Simulation summary

Calculations on YPd2Sn (Fm-3m) (at 2.5 GPa) with HSE06 hybrid DFT (remark: without LO-TO splitting) yield a highest-frequency Γ mode without LO–TO splitting of 177 cm⁻¹.

With rVV10, we obtain for ordered Ta0.5Nb0.5SSe (#156) a lowest optical-branch frequency at the BZ center (negative for an imaginary mode) of 17.47 cm⁻¹.

With HSE06 hybrid DFT, we obtain for AgGaGeSe4 (#82) (-1.2% axial strain in the [100] direction) a calculated smallest direct gap of 2.199 eV, a ΔE vs. the undeformed cell of 0.376 meV per atom and a uniaxial stress (+ tensile, − compressive) of -0.391 GPa. When unstrained Ag0.5Ga0.5Ge0.5Se2 (alloy, I-42d) is measured, the band gap is 2.01 eV (UV-Vis diffuse reflectance).

With HSEsol, we obtain for AuCaSr2 (#38) an average DOS within approximately ±0.2 eV of the Fermi level of 0.594 states/eV per atom and a mean carrier speed at the Fermi energy of 4.055 10⁵ m/s.

With PET-OMat-S (machine-learned potential), we obtain for Al2C2Ti3V (#156) a ΔHf of -0.69 eV/atom.

With DFT (PBEsol), we obtain for Al5Mg (#189) a density of 2.569 g cm⁻³, an average nearest-neighbor distance ⟨dNN⟩ of 2.871 Å, a lattice parameter a of 5.007 Å, a unit-cell edge length c of 4.739 Å and a mean bond length between the Al site and its 12 nearest neighbours of 2.892 Å.

With BLYP, we obtain for Cu6TaVZn4 (#139) an average DOS within approximately ±0.4 eV of the Fermi level of 0.503 states/eV per atom.

With r²SCAN+rVV10, we obtain for Ga3Ir2Ti3 (#189) a ΔHf of -0.72 eV/atom.

With DFT (PBEsol), we obtain for ordered Ge0.25Si0.75 (#122) (-3% axial strain in the [100] direction) a mean atomic volume of 20.4 Å³/atom.

With DFT (PBEsol), we obtain for CaRhCu4 (F-43m) a free-carrier plasma energy averaged over all directions of 3.404 eV, a ρ × λ (directional average) of 16.26 10⁻¹⁶ Ω m², a VRH Poisson's ratio of 0.317, a longitudinal sound velocity vl (polycrystalline) of 5.014 km/s, a shear sound speed (polycrystalline) of 2.598 km/s and a Debye characteristic temperature from elastic data of 360.7 K.

Calculations on ordered Ta0.5Nb0.5Ru2Ni (#139) with SevenNet-0 (machine-learned potential) yield a mean atomic volume of 14.1 Å³/atom.

With PET-OMat-S (machine-learned potential), we obtain for orthorhombic CdP2 (+2.4% biaxial (001) strain at constant perpendicular cell length) (remark: without LO-TO splitting) a highest-frequency Γ mode without LO–TO splitting of 430 cm⁻¹. As measured, unstrained CdP2 (P43212) has a highest zone-centre phonon of 465.7 cm⁻¹ (single crystal, infrared reflectance).

Calculations on AgAl2CuTe4 (#121) with DFT (PBEsol) yield an elastic constant C33 of 71.72 GPa, an elastic constant C44 of 27.38 GPa, a VRH Poisson's ratio of 0.332, a longitudinal sound velocity vl (polycrystalline) of 3.889 km/s, a shear sound speed (polycrystalline) of 1.949 km/s and a Debye characteristic temperature from elastic data of 213.6 K.

With HSEsol, we obtain for Ag5Pd (P-62m) an average DOS within approximately ±0.2 eV of the Fermi level of 0.269 states/eV per atom.

With DFT (PBEsol), we obtain for Bi3Cs3SSe5 (#8) a mean atomic volume of 32.5 Å³/atom.

With DFT (PBEsol), we obtain for Al2GaP3 (#119) a mean atomic volume of 20.3 Å³/atom.

Calculations on CaF6MgRb2 (#225) with MS2 (remark: doubtful: it includes the strain energy of another functional's geometry) yield a ΔHf of -3.31 eV/atom.

With r²SCAN+D3(BJ), we obtain for AlGa5P4Sb2 (#25) (biaxial ε∥ = +1.5%, (001) plane) a calculated smallest direct gap of 0.751 eV.

Calculations on C3Si5 (#38) (under an applied pressure of 4 GPa) with TM yield an average DOS within approximately ±0.2 eV of the Fermi level of 0.278 states/eV per atom.

Calculations on Al2In2NSb3 (#156) with HSE06 hybrid DFT yield a bulk modulus of 58 GPa.

With SevenNet-l3i5 (machine-learned potential), we obtain for HgMg2S6Zn3 (#156) a G_VRH of 21.15 GPa, a polycrystalline Young's modulus (Hill) of 56.85 GPa, an elastic constant C11 of 93.67 GPa, an elastic constant C12 of 46.02 GPa, an elastic constant C13 of 40.02 GPa and an elastic constant C33 of 106.5 GPa.

With MACE-MPA-0 (machine-learned potential), we obtain for Br3ClGeTl2 (#71) (remark: without LO-TO splitting) a highest-frequency Γ mode without LO–TO splitting of 128 cm⁻¹.

Calculations on Ti4CoCuAl4 (Amm2) with r2SCAN meta-GGA yield a mean nearest-neighbour (NN) distance of copper for a coordination number of 12 of 2.649 Å.

With HSE06 hybrid DFT, we obtain for AsCa2ClI2Mg (#6) a mean atomic volume of 37.5 Å³/atom.

With r²SCAN+D3(BJ), we obtain for K2PtCl6-type Cl6Rb2Ti a mean high-frequency relative permittivity of 3.228, an isotropically averaged refractive index n(λ → ∞) of 1.797 and a birefringence n∥ − n⊥ relative to the optic axis of 0.000.

Calculations on Ba3Sb2 (#164) with rev-vdW-DF2 yield a G_VRH of 12.15 GPa, a polycrystalline Young's modulus (Hill) of 31.63 GPa, an elastic constant C11 of 45.59 GPa, an elastic constant C12 of 23.37 GPa and an elastic constant C13 of 18.44 GPa.

With N12, we obtain for AsPtZn (#216) (in the MgPtAs lattice) an average DOS within approximately ±0.2 eV of the Fermi level of 0.396 states/eV per atom, a mean carrier speed at the Fermi energy of 7.481 10⁵ m/s, a free-carrier plasma energy averaged over all directions of 5.891 eV and a ρ × λ (directional average) of 11.45 10⁻¹⁶ Ω m².

With DFT (PBEsol), we obtain for Cu2O2Sr (#141) a calculated band gap Eg of 1.73 eV. When it is measured, the band gap is 3.2 eV (p-type).

With DFT (PBEsol), we obtain for AgF6GaSn (#143) a mean atomic volume of 13.9 Å³/atom.

With DFT (PBEsol), we obtain for Zn3MoO6 (R-3) a lowest optical-branch frequency at the BZ center (negative for an imaginary mode) of -111.7 cm⁻¹, a mean high-frequency relative permittivity of 7.044 and an isotropically averaged refractive index n(λ → ∞) of 2.654.

Calculations on Pd5AuAg2 (P2/m) with HSE06 hybrid DFT yield a calculated band gap Eg of 0.00 eV.

With DFT (PBEsol), we obtain for Co5Zr (#216) a ΔHf of -0.15 eV/atom.